DFT results

We ran DFT-HSE06 on S$_\text{O}$ in 3R-CuGaO$_2$ (S doping level: 5.56%) and found that its calculated largest spacing between adjacent energy levels near the Fermi level is 2.384 eV and its calculated E$_{LUMO}$ − E$_{HOMO}$ is 2.384 eV. Experiment gives undoped CuGaO2 (R-3m) a band gap of 2.55 eV (powder, optical absorption).
We ran DFT-PBEsol on triclinic intermetallic Ag$_8$Cu (001) (space group P-1) (12.2 Å thick) and found that its calculated VBM–CBM gap is 0.00 eV.
When CdI2-type CaI$_2$ (space group P-3m1) is calculated with r2SCAN+D3(BJ), the orientationally averaged effective hole mass (harmonic average) is 0.760 mₑ.
When neutral Co$_\text{V}$ in tetragonal VCo$_6$Ge (vanadium cobalt germanide) (space group P4/mmm) (simulation box of 32 atoms) is calculated with DFT-r2SCAN (remark: doubtful), the average DOS within approximately ±0.4 eV of the Fermi level is 0.829 states/eV per atom, the spin polarization ratio near the Fermi energy is -51.11 %, the total spin moment m$_s$ of the cell is 36.37 μ_B and the largest single-site spin moment (m$_{max}$) is 1.972 μ_B.